At the DFT (r2SCAN) level, a (100) slab of tetragonal NaLiGa₂Te₄ (space group I4̄, no. 82) (10.1 Å thick film) shows a calculated VBM–CBM gap of 1.81 eV.

At the DFT-PBE level, cubic MnCoFe₄O₈ (space group F4̄3m, no. 216) shows a net spin moment of 0.86 Bohr magnetons per atom. When Co0.5Mn0.5Fe2O4 (Fd-3m) is measured, the saturation moment per atom is 0.53 μB (nanostructure, 4.2 K, VSM to 12 T).

At the PBE+D3(BJ) level, a nanosheet of orthorhombic MnFeSeTe (space group Pmm2, no. 25) (1 monolayer) shows a density of states within about 0.2 eV of the Fermi energy of 0.636 states/eV per atom, a spin polarization around the Fermi energy of 53.66 % and a highest spin magnetic moment among all atomic sites of 2.118 Bohr magnetons.

According to hybrid DFT (HSE06), neutral lithium at an interstitial site in tetragonal CuIn₂O₄ (space group I4₁/amd, no. 141) (supercell size: 28 atoms) has a net spin magnetic moment per cell of 3 Bohr magnetons and a highest spin magnetic moment among all atomic sites of 0.735 Bohr magnetons.

According to DFT-PBEsol, a (001) slab of orthorhombic HfTa₂C₃ (space group Cmcm, no. 63) (9.0 Å thick film) has a density of states within about 0.2 eV of the Fermi energy of 0.216 states/eV per atom.

According to PBE0, a neutral chlorine antisite on the phosphorus site in rhombohedral Cd₂PCl (space group R3m, no. 160) (supercell size: 28 atoms) has a calculated widest gap in the density of states around E_F of 2.130 eV and a calculated energy separation between the highest filled and lowest empty states of 2.130 eV.

At the DFT-PBE level, trigonal Mg₃Sn₂SiN₆ (space group P31m, no. 157) shows a compression modulus of 126 GPa.

According to DFT (LDA), a (100) slab of tetragonal tungsten trioxide (space group P4/ncc, no. 130) (10.5 Å thick film) has an E_vac − E_VBM of 8.68 eV.